{"compound": "Fe₂RuCo₅Ni₂", "space_group": "Cm", "method": "BEEF-vdW", "density of states within about 0.4 eV of the Fermi energy [states/eV per atom]": 1.184, "spin polarisation in the vicinity of the Fermi level [%]": -30.34, "largest local magnetic moment (spin contribution) [Bohr magnetons]": 2.449}
{"compound": "fluorite-type PtSn₂", "system": "Sc_Sn, 1 in 16", "method": "HSE06 hybrid DFT", "density of states within about 0.4 eV of the Fermi energy [states/eV per atom]": 0.277}
{"compound": "HfTiAl₂", "space_group": "P4/mmm", "method": "optB88-vdW", "density of states within about 0.4 eV of the Fermi energy [states/eV per atom]": 0.804}
{"compound": "NpCo₂", "space_group": "Fd3̄m", "method": "rev-vdW-DF2", "remark": "doubtful: the run may have ended in a false, metastable or unconverged electronic or spin state", "density of states within about 0.4 eV of the Fermi energy [states/eV per atom]": 2.328, "largest local magnetic moment (spin contribution) [Bohr magnetons]": 0.000, "lab value": "ordered moment = 0.5 μB (powder, for Np, 5 K, polarized neutron diffraction at 60 kOe)"}
{"compound": "Ti₃Ta₄NbC₄", "space_group": "P3m1", "system": "W_Nb, 1 in 4", "method": "HSE12s", "density of states within about 0.4 eV of the Fermi energy [states/eV per atom]": 0.445}
{"compound": "Ti₄N₂PSb", "space_group": "P6̄m2", "system": "Ti_Sb⁰, 32-atom cell", "method": "r2SCAN meta-GGA", "density of states within about 0.4 eV of the Fermi energy [states/eV per atom]": 0.538}
{"compound": "LaZrTe₃", "space_group": "C2/m", "system": "V_Zr⁰, 30-atom cell", "method": "HSE06 hybrid DFT", "density of states within about 0.4 eV of the Fermi energy [states/eV per atom]": 0.328}
{"compound": "Ta₄WTiC₆", "space_group": "P3m1", "system": "Nb_Ta (site 2 of 4), 1 in 16", "method": "HISS", "remark": "doubtful: the cells may differ in a second way, such as a distortion that only some of them made, so their differences needn't come from the stated change", "density of states within about 0.4 eV of the Fermi energy [states/eV per atom]": 0.233}